Simulation summary

PBEsol gives Li2CdGeSe2Te2 (C2, no. 5) an average volume per atom of 26.8 Å^3/atom.
HSE06 gives Nb4Mn (I4/m) an average volume per atom of 16.5 Å^3/atom.
PBEsol gives Mg2Zn3CdSe4Te2 (P1) an average volume per atom of 26.4 Å^3/atom.
GAM predicts that In6P3AsSb2 (P3m1, no. 156) has an average volume per atom of 30.9 Å^3/atom.
rVV10 gives HfS2Cl2 (P-1, no. 2) an average volume per atom of 23.6 Å^3/atom.
HSE06 gives ordered Mg0.75Cd0.25O (Pmmm, no. 47) (+1.5% [100] uniaxial strain) an average volume per atom of 10.5 Å^3/atom.
PBEsol gives RhTeS2 (C2/m) (+1.6% biaxial strain in the (001) plane) an average volume per atom of 21.1 Å^3/atom.
r2SCAN gives BaLaIr2Ge6 (Amm2, no. 38) an average volume per atom of 20.6 Å^3/atom.
PBEsol gives Mo2AlNi (Cmmm) an average volume per atom of 13.8 Å^3/atom.
vdW-DF-cx gives CsRb2InBr2Cl2 (P2/m) an average volume per atom of 38.8 Å^3/atom.
HSE06 predicts that CaAu (Cmcm) has an average volume per atom of 25.9 Å^3/atom.
r2SCAN gives Sr2CaSSe2 (C2/c) an average volume per atom of 28.2 Å^3/atom.
r2SCAN gives InGaB2N4 (I-42m, no. 121) (-0.8% isotropic strain within the (110) plane) an average volume per atom of 9.1 Å^3/atom.
r2SCAN gives aluminum niobate (P2/c, no. 13) an average volume per atom of 10.0 Å^3/atom.
PBEsol predicts that NiCu2In4 (R-3m, no. 166) has an average volume per atom of 18.9 Å^3/atom.
PBEsol predicts that K2Na2SiCN4 (Cm, no. 8) has an average volume per atom of 17.5 Å^3/atom.
MACE-MPA-0 (machine-learned potential) predicts that Ba3Ti2O6 (I4/mmm, no. 139) has an average volume per atom of 16.6 Å^3/atom.
r2SCAN gives NaNiCl3 (R-3, no. 148) an average volume per atom of 21.1 Å^3/atom.
r2SCAN+D3(BJ) predicts that tungsten dinitride (P6_422, no. 181) has an average volume per atom of 20.6 Å^3/atom. In experiments on WN2 (R-3m), the volume is 13.18 Å³/atom (diffraction).
r2SCAN predicts that NbB4 (P6_3/mmc, no. 194) has an average volume per atom of 8.8 Å^3/atom.
r2SCAN predicts that tetragonal lead titanate (P4mm, no. 99) (+3% isotropic strain within the (110) plane) has an average volume per atom of 13.6 Å^3/atom. Experimentally, unstrained PbTiO3 (P4mm) has a volume of 12.68 Å³/atom (298 K, diffraction).
r2SCAN+D3(BJ)-ATM gives Zr6AgIn (Pm-3) an average volume per atom of 21.6 Å^3/atom.
PET-OMat-S (machine-learned potential) predicts that In4Al4NAs7 (R3m, no. 160) has an average volume per atom of 24.7 Å^3/atom.
BEEF-vdW gives InGeTe2 (R-3m, no. 166) (+3% isotropic strain within the (0001) plane) an average volume per atom of 30.9 Å^3/atom.
PBEsol predicts that Hf2ZrTi3N6 (C2/m, no. 12) (-0.8% [100] uniaxial strain) has an average volume per atom of 10.4 Å^3/atom.
AM05 gives In4Al2AsSb5 (P3m1, no. 156) (+2% isotropic strain within the (0001) plane) an average volume per atom of 32.8 Å^3/atom.
PET-OMAD-S (machine-learned potential) predicts that Hf2MoSiC4 (P3m1, no. 156) (+1.5% [1-100] uniaxial strain) has an average volume per atom of 13.6 Å^3/atom.
PBEsol predicts that NiAgCu2 (P4mm, no. 99) has an average volume per atom of 12.4 Å^3/atom.
HSE12 gives Sn2Si2CGe3 (Amm2, no. 38) (at 6 GPa) an average volume per atom of 20.0 Å^3/atom.
r2SCAN+SOC predicts that In5Cu (P-3m1, no. 164) has an average volume per atom of 23.6 Å^3/atom.
PBEsol gives CsCl-type potassium hydride (Pm-3m, no. 221) an average volume per atom of 18.5 Å^3/atom. As measured, KH (Fm-3m) has a volume of 23.15 Å³/atom (diffraction).
r2SCAN predicts that NdCuSi (P63/mmc) has an average volume per atom of 20.2 Å^3/atom. In experiments on it, the volume is 20.01 Å³/atom (diffraction).